Task: estimate the r2SCAN result for orthorhombic LaMgRh (space group Pnma).
Answer: plasma energy 3.35 eV, rms Fermi velocity ⟨v_F²⟩^(1/2) 4.34 ×10⁵ m/s, bulk resistivity × electron mean free path 20.7 ×10⁻¹⁶ Ω m², lowest free-carrier plasma energy 2.87 eV, plasma frequency along the direction where it is highest 3.62 eV and ρλ along the most favorable axis 16.8 ×10⁻¹⁶ Ω m²

Q: What does r2SCAN shifted to the HSE06 gap give for monoclinic O$_7$Ti$_2$Y$_2$ (space group P2$_1$)?
A: The long-wavelength refractive index is 2.14, the high-frequency dielectric constant ε$_∞$ is 4.57, the refractive index at 589 nm is 2.19, the zero-frequency electronic birefringence Δn(0) is 0.061, the optical birefringence at 589 nm is 0.066 and the constringence is 29.
In experiments on O7Ti2Y2 (Fd-3m), the refractive index is 2.34 (quoted bulk value).

Q: What does r2SCAN give for orthorhombic Ca$_3$HLiP$_2$ (space group Pnma)?
A: The electron effective mass for density of states calculations is 3.2 m_e, the effective conduction band density of states (300 K) is 1.4e+20 per cm³, the energy separation to the next conduction band is 0.00 eV, the effective mass (holes) is 0.83 m_e, the hole density-of-states effective mass is 2.2 m_e and the N$_V$ (300 K) is 8.2e+19 per cm³.

Task: estimate the r2SCAN result for rhombohedral Ag$_3$CuSb$_3$Se$_8$ (space group R$\bar{3}$m).
Answer: copper site moment 0.40 μ_B

Task: estimate the r2SCAN result for orthorhombic LaOS (space group Cmce).
Answer: V$_{zz}$ at the La nucleus 7.07 ×10²¹ V/m², asymmetry parameter of the electric field gradient at La 0.46, La quadrupolar coupling magnitude 35.2 MHz, position of the highest-frequency peak in the lanthanum NQR spectrum 7.38 MHz, V$_{zz}$ at the O nucleus 0.85 ×10²¹ V/m² and asymmetry parameter of the electric field gradient at O 0.47

Q: What does r2SCAN+rVV10 give for monoclinic O$_2$RhTl (space group P2$_1$/m)?
A: The effective mass of electrons in the layer plane is 0.25 m_e, the electron effective mass for density of states calculations is 0.88 m_e, the effective conduction band density of states (300 K) is 2.1e+19 per cm³, the energy separation to the next conduction band is 0.00 eV, the effective mass (holes) is 5.9 m_e and the intralayer hole effective mass is 5.1 m_e.

Task: estimate the r2SCAN+rVV10 result for trigonal Nb$_2$Se$_2$TaTe$_4$ (space group P3m1).
Answer: ΔH$_f$ -0.64 eV atom⁻¹

Q: What does r2SCAN+rVV10 shifted to the HSE06 gap give for tetragonal Ba$_4$P$_4$Si (space group P4$_2$/nmc)?
A: The long-wavelength refractive index is 2.85, the high-frequency dielectric constant ε$_∞$ is 8.12, the refractive index at 589 nm is 3.15, the zero-frequency electronic birefringence Δn(0) is 0.042, the optical birefringence at 589 nm is 0.148 and the lowest photon energy with direct absorption coefficient α$_{dir}$ ≥ 1 μm⁻¹ is 1.50 eV.

Q: What does r2SCAN give for orthorhombic In$_2$Ir$_2$PdSnY$_3$ (space group Amm2)?
A: The reflectance at a wavelength of 450 nm is 49 %, the reflectance at a wavelength of 550 nm is 49 %, the reflectance at a wavelength of 633 nm is 49 % and the reflectance at a wavelength of 650 nm is 50 %.

Q: What does r2SCAN give for tetragonal ordered SrCu$_2$Ge$_{1.5}$Si$_{0.5}$ (space group P$\bar{4}$m2)?
A: The PDOS(E$_F$) of strontium 4d orbitals per eV per atom of Sr is 0.35, the PDOS(E$_F$) of copper 3d orbitals per eV per atom of Cu is 0.14, the PDOS(E$_F$) of germanium 4s orbitals per eV per atom of Ge is 0.050, the PDOS(E$_F$) of germanium 4p orbitals per eV per atom of Ge is 0.51 and the PDOS(E$_F$) of silicon 3p orbitals per eV per atom of Si is 0.40.

Task: estimate the r2SCAN result for orthorhombic Ag$_2$Au$_6$Ga (space group Immm).
Answer: interband contribution to ε$_2$ at 3 eV 6.8 and interband contribution to ε$_2$ at 5 eV 4.7

Q: What does r2SCAN give for orthorhombic IrLa$_2$Si (space group Amm2)?
A: The volume is 25.3 Å3/atom.

Q: What does r2SCAN give for HfRhIrCu (space group Pmmm)?
A: The density of states at the Fermi energy including spin-orbit interaction is 0.92 per eV per atom and the cohesive energy including spin-orbit coupling is 6.06 eV atom⁻¹.

Q: What does r2SCAN give for tetragonal Si$_2$SnTi$_5$ (space group I4/mcm)?
A: The density of states at the Fermi energy including spin-orbit interaction is 0.76 per eV per atom.

Task: estimate the r2SCAN result for orthorhombic CP$_2$Sc$_4$ (space group Pbam).
Answer: average net Bader charge per Sc atom 1.60 e, average net Bader charge per C atom -2.41 e and average net Bader charge per P atom -1.99 e

Q: What does r2SCAN give for Y2Ru3Pt (space group R-3m)?
A: The interband contribution to ε$_2$ at 3 eV is 16 and the interband contribution to ε$_2$ at 5 eV is 6.9.

Q: What does r2SCAN+rVV10 give for monoclinic AsLa$_6$P$_2$Se$_3$ (space group C2/m)?
A: The average net Bader charge per La atom is 1.63 e, the average net Bader charge per As atom is -1.77 e, the average net Bader charge per P atom is -1.86 e and the average net Bader charge per Se atom is -1.43 e.

Task: estimate the HSE06 result for tetragonal Cs$_3$F$_{10}$OTe$_2$ (space group I4/mmm).
Answer: calculated electronic band gap 1.11 eV

Task: estimate the r2SCAN result for cubic Co$_6$PbY$_{12}$ (space group Im$\bar{3}$).
Answer: magnitude of the spin contribution to the cobalt magnetic moment in the presence of SOC 0.96 μ_B and spin contribution to the total magnetic moment with SOC 0.52 μB per formula unit

Q: What does r2SCAN give for tetragonal Ga$_4$La$_5$Sc$_4$ (space group I4/m)?
A: The PDOS(E$_F$) of lanthanum 5d orbitals per eV per atom of La is 0.97, the PDOS(E$_F$) of lanthanum 4f orbitals per eV per atom of La is 0.083, the PDOS(E$_F$) of scandium 3d orbitals per eV per atom of Sc is 0.69, the PDOS(E$_F$) of gallium 4s orbitals per eV per atom of Ga is 0.021 and the PDOS(E$_F$) of gallium 4p orbitals per eV per atom of Ga is 0.32.

Task: estimate the r2SCAN+U+rVV10 result for cubic Cl$_6$Cs$_2$NaW (space group Fm$\bar{3}$m).
Answer: asymmetry parameter of the electric field gradient at W 0.00, V$_{zz}$ at the Cl nucleus 11.5 ×10²¹ V/m², asymmetry parameter of the electric field gradient at Cl 0.00, Cl quadrupolar coupling magnitude 22.6 MHz and position of the highest-frequency peak in the chlorine NQR spectrum 11.3 MHz

Task: estimate the r2SCAN+U result for monoclinic CuNa$_2$O$_7$P$_2$ (space group C2/c).
Answer: average atomic basin volume of sodium from Bader analysis 8.4 Å3, average atomic basin volume of copper from Bader analysis 13.6 Å3, average atomic basin volume of phosphorus from Bader analysis 2.8 Å3 and average atomic basin volume of oxygen from Bader analysis 16.6 Å3

Task: estimate the r2SCAN result for Ti6In2CO (space group Fm-3m).
Answer: PDOS(E$_F$) of titanium 3d orbitals per eV per atom of Ti 0.77, PDOS(E$_F$) of indium 5s orbitals per eV per atom of In 0.005, PDOS(E$_F$) of indium 5p orbitals per eV per atom of In 0.088, PDOS(E$_F$) of carbon 2p orbitals per eV per atom of C 0.054 and PDOS(E$_F$) of oxygen 2p orbitals per eV per atom of O 0.057

Q: What does r2SCAN give for orthorhombic CuPt$_5$ (space group Cmmm)?
A: The resistivity–mean free path product along the worst axis is 10.6 ×10⁻¹⁶ Ω m².